Calculated properties

When Ca2IrRh3 (R-3m) is calculated with r2SCAN, the N(E) within ~0.4 eV of E$_F$ is 0.946 states/eV per atom.
When orthorhombic PbGeSn$_2$Se$_3$Te (Amm2) is calculated with r2SCAN+rVV10 (remark: doubtful: the cell and its end members may not have kept one structure), the enthalpy of mixing ΔH$_{mix}$ from the Amm2 end members Pb$_2$Sn$_2$Se$_3$Te and Ge$_2$Sn$_2$Se$_3$Te is -4.240 meV atom⁻¹.
When the (11$\bar{2}$0) face of rhombohedral K$_2$Na$_2$HgAs$_2$ (R$\bar{3}$m) (10.6 Å slab) is calculated with HSE06, the computed band-gap energy is 1.2 eV.
When Re-site W in monoclinic LiBa$_2$ReN$_4$ (P2$_1$/m) (1 out of 4) is calculated with PBEsol, the net spin magnetization integrated over the cell is 1 μ_B and the largest local magnetic moment (spin contribution) is 0.317 μ_B.
We ran r2SCAN on the (110) face of cubic CrMnCoSi (F$\bar{4}$3m) (5.9 Å slab) and found that its surface energy is 1.6 J/m^2.
We ran WC on monoclinic Cs$_2$Sr$_4$BiSbO$_{10}$ (C2/m) and found that its average volume per atom is 17 Å³ per atom.
When the (001) face of B-Ta$_2$O$_5$ (8.0 Å slab) is calculated with MS2, the valence band maximum below the vacuum level is 8.5 eV.
We ran B1WC on Cu-site Mn in tetragonal Cu$_2$CdSnTe$_4$ (I$\bar{4}$2m) (25% Mn-doped) (remark: doubtful: the moment doesn't fit the electron count, so bands are partly filled on this k-mesh) and found that its computed width of the largest electronic gap close to E$_F$ is 0.266 eV, its computed HOMO-LUMO energy gap ΔE$_{HL}$ is 0.000 eV, its net spin magnetization integrated over the cell is 4.75 μ_B and its largest local magnetic moment (spin contribution) is 4.349 μ_B.
When rock-salt HgS (Fm$\bar{3}$m) is calculated with PBEsol, the average volume per atom is 20 Å³ per atom. When HgS (F-43m) is measured, the volume is 25.05 Å³/atom (diffraction).
We ran rVV10 on ZrPtSSe3 (Cm) and found that its G$_H$ is 18.53 GPa, its VRH Young's modulus is 47.65 GPa and its polycrystalline Poisson's ratio ν (Hill average) is 0.285.
When a neutral Sr-site vacancy (site 2 of 2) in rhombohedral SrBiO$_3$ (R3) (simulation box of 30 atoms) is calculated with TM (remark: doubtful: the moment doesn't fit the electron count, so bands are partly filled on this k-mesh), the net spin magnetization integrated over the cell is 0.875 μ_B and the largest local magnetic moment (spin contribution) is 0.124 μ_B.
When a neutral Sr-site vacancy in cubic Sr$_3$Ni$_4$Ge$_4$ (I$\bar{4}$3m) (supercell size: 33 atoms, reference: pure elements) is calculated with MACE-MPA-0 (machine-learned potential), the E$_f$ is 2.0 eV.
When tetragonal Ca$_4$Fe$_4$P$_4$C$_3$N (I4mm) is calculated with r2SCAN, the magnetization M is 0.3 μ_B/atom.
When a neutral Se-site vacancy (site 3 of 4) in trigonal MgPb$_2$Se$_3$ (P$\bar{3}$m1) (supercell size: 48 atoms, reference: pure elements) is calculated with r2SCAN, the E$_f$ is 2.3 eV.
When a neutral Hf-site vacancy (site 2 of 3) in tetragonal Hf$_5$Zn (P4/mmm) (24-atom host supercell, Zn-rich regime) is calculated with r2SCAN, the E$_f$ is 2.3 eV.
We ran MACE-MPA-0 (machine-learned potential) on orthorhombic In$_3$Ga$_2$ScN$_6$ (Pmm2) and found that its bulk modulus B is 129 GPa.
When the (11$\bar{2}$0) face of trigonal NiSiP$_2$ (P3m1) (6.9 Å slab) is calculated with HSE06 (remark: doubtful: it includes the strain energy of another functional's geometry), the surface energy is 1.0 J/m^2.
When a neutral Rh-site vacancy in monoclinic AgRhF$_4$ (P2$_1$/c) (simulation box of 24 atoms) is calculated with DD-PBE0, the computed width of the largest electronic gap close to E$_F$ is 0.640 eV, the computed HOMO-LUMO energy gap ΔE$_{HL}$ is 0.513 eV, the net spin magnetization integrated over the cell is 1 μ_B and the largest local magnetic moment (spin contribution) is 0.704 μ_B.
We ran HSE06 on the (001) face of monoclinic Rb$_2$VSe$_5$ (C2) (9.8 Å slab) (remark: not the ground state; doubtful: the cell isn't fully relaxed) and found that its computed band-gap energy is 0.9 eV.
We ran r2SCAN on orthorhombic Al$_{15}$SiP$_{12}$As$_4$ (Imm2) and found that its cell parameter a is 7.833 Å, its lattice parameter b is 7.836 Å and its c-axis lattice parameter is 21.82 Å.
We ran MACE-MPA-0 (machine-learned potential) on AgBiOSe (P4/nmm) and found that its average volume per atom is 19 Å³ per atom.
When trigonal Cr$_2$InCl$_6$ (P$\bar{3}$1m) is calculated with PET-OMat-S (machine-learned potential), the average volume per atom is 27 Å³ per atom.
When the (0001) surface of Mg2PtSn (P63/mmc) (12.6 Å film) is calculated with HSE06 (remark: doubtful: it includes the strain energy of another functional's geometry), the surface energy is 1.0 J/m^2.
We ran LDA on a nanosheet of PbCdI4 (C2/m, no. 12) (1-layer) (remark: doubtful: it includes the strain energy of another functional's geometry) and found that its ΔH$_f$ is -0.9 eV per atom.